First-principles data

Calculations on monoclinic NbSn3S5Se3 (No. 8) (at a pressure of 0.5 GPa) with r2SCAN yield a length of lattice vector a of 12.86 angstrom, a lattice parameter b of 7.556 angstrom, a unit-cell parameter c of 7.372 angstrom, a calculated density of 4.786 g/cc, an average nearest-neighbor distance of 2.545 angstrom and a shortest Nb–neighbor distance in the first coordination shell of 2.425 angstrom.
With r2SCAN+D3(BJ), we obtain for C3HClTe3 (P21/c) (at 4 GPa) a length of lattice vector a of 3.951 angstrom, a lattice parameter b of 11.03 angstrom, a unit-cell parameter c of 14.18 angstrom, a calculated density of 4.898 g/cc, an average nearest-neighbor distance of 1.673 angstrom and a shortest H–neighbor distance in the first coordination shell of 1.081 angstrom.
When C8H10N2O6 (P1) is measured, a = 4.918, b = 5.49, c = 9.532 Å (293 K, X-ray diffraction, on the paper's own axes). Calculations on C8H10N2O6 (P1) (-2.4% uniaxial strain along [100]) with r2SCAN+D3(BJ) yield a length of lattice vector a of 4.715 angstrom, a lattice parameter b of 5.370 angstrom, a unit-cell parameter c of 9.493 angstrom, a calculated density of 1.651 g/cc, an average nearest-neighbor distance of 1.101 angstrom and a shortest H–neighbor distance in the first coordination shell of 0.980 angstrom.
With r2SCAN, we obtain for tetragonal Ba2TiNbO6 (No. 123) a length of lattice vector a of 4.054 angstrom, a unit-cell parameter c of 8.097 angstrom, a calculated density of 6.382 g/cc, an average nearest-neighbor distance of 2.182 angstrom, a shortest O–neighbor distance in the first coordination shell of 2.023 angstrom and a distance from O to its farthest first-shell neighbor of 2.027 angstrom.
With r2SCAN, we obtain for trigonal In3Ga4BSb8 (No. 156) (+2.4% uniaxial deformation along [11-20]) a length of lattice vector a of 4.359 angstrom, a unit-cell parameter c of 28.94 angstrom, a calculated density of 5.520 g/cc, an average nearest-neighbor distance of 2.638 angstrom, a shortest Sb–neighbor distance in the first coordination shell of 2.320 angstrom and a distance from Sb to its farthest first-shell neighbor of 2.832 angstrom.
Measurements on WAs2 (C2/m) find a = 9.085, b = 3.318, c = 7.69 Å (powder, X-ray diffraction, on the paper's own axes). With r2SCAN, we obtain for monoclinic tungsten diarsenide (No. 12) a length of lattice vector a of 9.079 angstrom, a lattice parameter b of 3.351 angstrom, a unit-cell parameter c of 7.715 angstrom, a calculated density of 10.84 g/cc, an average nearest-neighbor distance of 2.544 angstrom and a conventional unit cell angle β of 119.4 °.
With r2SCAN, we obtain for rhombohedral TiBi2FeO6 (No. 148) a length of lattice vector a of 5.734 angstrom, a unit-cell parameter c of 13.12 angstrom, a calculated density of 8.240 g/cc, an average nearest-neighbor distance of 2.071 angstrom, a shortest Fe–neighbor distance in the first coordination shell of 2.130 angstrom and a distance from Fe to its farthest first-shell neighbor of 2.130 angstrom.
Calculations on tetragonal ordered InP0.4As0.6 (No. 119) (+1.6% biaxial strain parallel to (110)) with HSE06 yield a length of lattice vector a of 4.255 angstrom, a unit-cell parameter c of 30.56 angstrom, a calculated density of 5.168 g/cc, an average nearest-neighbor distance of 2.614 angstrom, a shortest P–neighbor distance in the first coordination shell of 2.585 angstrom and a distance from P to its farthest first-shell neighbor of 2.585 angstrom.
With r2SCAN, we obtain for YScSe2O6F2 (Pm) a length of lattice vector a of 4.253 angstrom, a lattice parameter b of 6.845 angstrom, a unit-cell parameter c of 6.427 angstrom, a calculated density of 3.793 g/cc, an average nearest-neighbor distance of 1.842 angstrom and a conventional unit cell angle β of 95.00 °.
Measurements on GeSe2 (I-42d) at ambient pressure find a = 5.731, c = 9.691 Å (powder X-ray diffraction). Measurements on GeSe2 (orthorhombic) at ambient pressure find a density of 4.345 g/cm³. Calculations on tetragonal germanium(IV) selenide (No. 122) (at a pressure of 4 GPa) with HSE06 yield a length of lattice vector a of 5.415 angstrom, a unit-cell parameter c of 9.923 angstrom, a calculated density of 5.264 g/cc, an average nearest-neighbor distance of 2.347 angstrom, a shortest Se–neighbor distance in the first coordination shell of 2.347 angstrom and a distance from Se to its farthest first-shell neighbor of 2.347 angstrom.
Calculations on monoclinic NaHgSe (No. 12) with PBEsol yield a length of lattice vector a of 7.323 angstrom, a lattice parameter b of 5.364 angstrom, a unit-cell parameter c of 8.408 angstrom, a calculated density of 6.098 g/cc, an average nearest-neighbor distance of 2.630 angstrom and a conventional unit cell angle β of 93.64 °.
With PBEsol, we obtain for Ti5Co7 (P-3m1) a length of lattice vector a of 4.756 angstrom, a unit-cell parameter c of 7.486 angstrom, a calculated density of 7.381 g/cc and an average nearest-neighbor distance of 2.433 angstrom.